Calculated properties

DFT-PBE run on Pd (space group Fm-3m) finished: mean atomic volume = 15.5 A^3/atom [measured: volume = 14.71 Å³/atom (diffraction)]
r²SCAN+D3(BJ) run on PtZrSi (space group Pnma) (remark: without LO-TO splitting) finished: highest Γ-point phonon frequency = 391 1/cm
DFT-PBEsol run on tetragonal perovskite NbKO3, -1% [100] uniaxial strain finished: strain energy = 1.453 meV atom⁻¹, longitudinal stress in uniaxial tension (+) or compression (−) = -3.326 GPa
DFT-PBEsol run on InNa5Se2S2 (space group P21), +1% [001] uniaxial strain finished: mean atomic volume = 24.5 A^3/atom
PET-OMat-S (machine-learned potential) run on Hg2SSe (space group P3m1), -0.75% biaxial strain in the (0001) plane finished: lowest ω_opt(Γ) (< 0 if imaginary) = 23.72 1/cm
DFT-PBEsol run on Co4MoNb (space group F-43m), -2.4% biaxial strain parallel to (001) finished: DOS within ~0.2 eV of E_F = 1.719 states/eV per atom, strain energy = 18.84 meV atom⁻¹, half-trace of the in-plane stress tensor (compression negative) = -10.87 GPa
GLLB-SC run on Ga2HgS4 (space group Ama2) finished: effective mass of electrons = 0.24 mₑ
DFT-PBEsol run on Mo2Hf2CN3 (space group P-6m2), under uniaxial strain of +3% in the [11-20] direction, other dimensions fixed finished: DOS within ~0.2 eV of E_F = 0.505 states/eV per atom, strain energy = 13.32 meV atom⁻¹, longitudinal stress in uniaxial tension (+) or compression (−) = 12.74 GPa
DFT-PBEsol run on MoNbTi2O8 (space group C2/m), -2% biaxial strain in the (010) plane finished: mean atomic volume = 10.7 A^3/atom
DFT (LDA) run on Re2MoO9 (space group P4/mmm) finished: a-axis length = 3.754 Å, c = 11.27 Å, mass density = 6.399 g/cm³, avg. NN distance r_NN = 1.868 Å, minimum distance from Mo to its nearest neighbors = 1.877 Å, maximum distance from Mo to its first-shell neighbors = 1.905 Å
Stillinger-Weber (force field) run on wurtzite ZnS (space group P63mc) finished: energy relative to the R3m phase = 0.00 meV atom⁻¹
HSE06@PBE run on W2TeO9 (space group Cmmm) finished: calculated bandgap energy = 2.26 eV
DFT-PBEsol run on Sn3HfO8 (space group P-4m2) finished: effective mass of electrons = 0.21 mₑ
SevenNet-l3i5 (machine-learned potential) run on dhcp Al, P63/mmc symmetry prior to optimization finished: modulus of rigidity (Hill average) = 16.83 GPa, Young's modulus E in the Hill approximation = 46.99 GPa, energy relative to fcc = 1.47 meV atom⁻¹ [measured: Al (Fm-3m): shear modulus = 25 GPa, Young's modulus = 68 GPa (wrought/cast)]
r²SCAN+D3(BJ) run on Bi2Se3, two-dimensional crystal finished: calculated bandgap energy = 1.50 eV
DFT-PBE run on InGa4Sb5 (space group R3m) finished: E_f = -0.14 eV per atom
GFN1-xTB (tight binding) run on AlGa2As3 (space group Imm2), +2% (001) biaxial strain, out-of-plane dimension fixed finished: strain energy = 6.833 meV atom⁻¹, half-trace of the in-plane stress tensor (compression negative) = 2.258 GPa
PBE+D3(BJ) run on Hg2Cd2Cl3I5 (space group Pmm2) finished: hole effective mass (harmonic mean over directions) = 0.790 mₑ
PBE+D3 run on AlBNAs (space group P-6m2), at 4.5 GPa (remark: without LO-TO splitting) finished: highest Γ-point phonon frequency = 977 1/cm
DFT-PBE run on ordered Si0.5Ge0.5 (space group P21/m), +1.2% biaxial strain parallel to (001) finished: mean atomic volume = 22.5 A^3/atom
DFT-PBEsol run on SnAl2Ga2O8 (space group C2/m) finished: lowest ω_opt(Γ) (< 0 if imaginary) = 126.8 1/cm, one-third of the trace of the high-frequency dielectric tensor = 3.626, static refractive index n(0) averaged over directions = 1.904
PET-OMAD-S (machine-learned potential) run on Zn2HgMgO4 (space group P3m1), strained +2.25% in shear between [0001] and [1-100] finished: lowest ω_opt(Γ) (< 0 if imaginary) = 23.08 1/cm
DFT-PBEsol run on Co2RhIr (space group R-3m), strained +0.75% in shear between [0001] and [1-100] finished: total magnetic moment per atom = 0.99 μB/atom
DFT (LDA) run on Fe2PCl (space group P4mm), -2% uniaxial strain along [110] finished: DOS within ~0.2 eV of E_F = 0.692 states/eV per atom, average v_F = 2.379 10⁵ m/s, spin polarization around the Fermi energy = -27.33 %, maximum local spin moment = 2.009 μB